Simulation summary

- CdMn2O4 (space group I41/amd): PBEsol+DMFT at 600 K, paramagnetic largest instantaneous local moment along one axis by DMFT 3.98 μB, paramagnet's largest lasting local moment along one axis by DMFT 3.91 μB, paramagnet's gap by DMFT 2.2 eV
- SmMnO3 (space group Pnma, No. 62): PBEsol+DMFT at 600 K, paramagnetic (remark: 4f moments left out; 4f levels left out) largest instantaneous local moment along one axis by DMFT 3.96 μB, paramagnet's largest lasting local moment along one axis by DMFT 3.87 μB, paramagnet's gap by DMFT 1.2 eV
- NaMoO2 (space group R-3m): PBEsol+DMFT at 600 K, paramagnetic largest instantaneous local moment along one axis by DMFT 2.82 μB, paramagnet's largest lasting local moment along one axis by DMFT 2.63 μB, gap of the paramagnet by DMFT 0.95 eV
- MgMnN2 (space group R-3m, No. 166): PBEsol+DMFT at 600 K, paramagnetic largest instantaneous local moment along one axis by DMFT 3.19 μB, paramagnet's largest lasting local moment along one axis by DMFT 2.94 μB, paramagnet's gap by DMFT 1.4 eV
- ScVO3 (space group Pnma, No. 62): PBEsol+DMFT at 600 K, paramagnetic largest instantaneous local moment along one axis by DMFT 2.14 μB, paramagnet's largest lasting local moment along one axis by DMFT 1.92 μB
- Rb2Ti4O9 (space group C2/m, No. 12): r2SCAN+DMFT at 600 K, paramagnetic largest instantaneous local moment along one axis by DMFT 1.17 μB, paramagnet's largest lasting local moment along one axis by DMFT 0.04 μB
- Ba2CoGe2O7 (space group C2/c, No. 15): PBEsol+DMFT at 600 K, paramagnetic largest instantaneous local moment along one axis by DMFT 2.89 μB, paramagnet's largest lasting local moment along one axis by DMFT 2.90 μB, gap of the paramagnet by DMFT 3.12 eV
- BaMnF4 (space group Cmc21): PBEsol+DMFT at 600 K, paramagnetic largest instantaneous local moment along one axis by DMFT 4.93 μB, paramagnet's largest lasting local moment along one axis by DMFT 4.92 μB, gap of the paramagnet by DMFT 6.49 eV
- SrMnP2O7 (space group P21/c, No. 14): PBEsol+DMFT at 600 K, paramagnetic largest instantaneous local moment along one axis by DMFT 4.88 μB, paramagnet's largest lasting local moment along one axis by DMFT 4.87 μB, gap of the paramagnet by DMFT 5.55 eV
- NaFeF3 (space group Cmcm, No. 63): PBEsol+DMFT at 600 K, paramagnetic largest instantaneous local moment along one axis by DMFT 3.93 μB, paramagnet's largest lasting local moment along one axis by DMFT 3.92 μB
- β′-LiNiPO4: r2SCAN+DMFT at 600 K, paramagnetic largest instantaneous local moment along one axis by DMFT 1.92 μB, paramagnet's largest lasting local moment along one axis by DMFT 1.90 μB, gap of the paramagnet by DMFT 5.65 eV [expt.: LiNiPO4 (Pnma): optical gap = 5.1 eV (powder, main absorption edge in diffuse reflectance)]
- Ta2VO6 (space group P42/mnm): r2SCAN+DMFT at 600 K, paramagnetic largest instantaneous local moment along one axis by DMFT 2.99 μB, paramagnet's largest lasting local moment along one axis by DMFT 2.90 μB, gap of the paramagnet by DMFT 2.4 eV
- spinel Cu2GeO4: r2SCAN+DMFT at 600 K, paramagnetic largest instantaneous local moment along one axis by DMFT 0.94 μB, paramagnet's largest lasting local moment along one axis by DMFT 0.86 μB
- α-MnO2: PBEsol+DMFT at 600 K, paramagnetic largest instantaneous local moment along one axis by DMFT 3.13 μB, paramagnet's largest lasting local moment along one axis by DMFT 2.93 μB, gap of the paramagnet by DMFT 1.98 eV [expt.: band gap = 1.3 eV (α)]
- VO (space group Pmmn, No. 59): PBEsol+DMFT at 600 K, paramagnetic largest instantaneous local moment along one axis by DMFT 2.94 μB, paramagnet's largest lasting local moment along one axis by DMFT 2.86 μB, gap of the paramagnet by DMFT 2.21 eV
- 6H-SrMnO3 (space group P63/mmc): PBEsol+DMFT at 600 K, paramagnetic largest instantaneous local moment along one axis by DMFT 3.12 μB, paramagnet's largest lasting local moment along one axis by DMFT 2.91 μB, paramagnet's gap by DMFT 1.8 eV [expt.: SrMnO3 (4H hexagonal perovskite, P63/mmc): band gap = 2.5 eV (film, UV-Vis transmission)]
- NaMnO2 (space group Pmmn, No. 59): PBEsol+DMFT at 600 K, paramagnetic largest instantaneous local moment along one axis by DMFT 3.98 μB, paramagnet's largest lasting local moment along one axis by DMFT 3.90 μB, gap of the paramagnet by DMFT 2.16 eV
- ζ-Mn2N: r2SCAN+DMFT at 600 K, paramagnetic largest instantaneous local moment along one axis by DMFT 3.51 μB, paramagnet's gap by DMFT 0.0 eV
- Cu3MgV4O14 (space group P1, No. 1): r2SCAN+DMFT at 600 K, paramagnetic largest instantaneous local moment along one axis by DMFT 0.94 μB, paramagnet's largest lasting local moment along one axis by DMFT 0.84 μB, gap of the paramagnet by DMFT 2.48 eV
- Ba4FeNbO8 (space group P21/c, No. 14): PBEsol+DMFT at 600 K, paramagnetic largest instantaneous local moment along one axis by DMFT 4.67 μB, paramagnet's largest lasting local moment along one axis by DMFT 4.64 μB, gap of the paramagnet by DMFT 2.42 eV
- Cu2MnSiTe4 (space group I-42m, No. 121): r2SCAN+DMFT at 600 K with a fixed double counting, paramagnetic largest instantaneous local moment along one axis by DMFT 4.54 μB, paramagnet's largest lasting local moment along one axis by DMFT 4.49 μB
- Na2Mn2S3 (space group C2/c, No. 15): r2SCAN+DMFT at 600 K, paramagnetic largest instantaneous local moment along one axis by DMFT 4.75 μB, paramagnet's largest lasting local moment along one axis by DMFT 4.72 μB, gap of the paramagnet by DMFT 3.12 eV
- sarcopside-type Fe3(PO4)2: PBEsol+DMFT at 600 K, paramagnetic largest instantaneous local moment along one axis by DMFT 3.90 μB, paramagnet's largest lasting local moment along one axis by DMFT 3.90 μB
- Ca5Co3Si4O16 (space group P-1, No. 2): PBEsol+DMFT at 600 K, paramagnetic largest instantaneous local moment along one axis by DMFT 2.92 μB, paramagnet's largest lasting local moment along one axis by DMFT 2.90 μB, gap of the paramagnet by DMFT 4.78 eV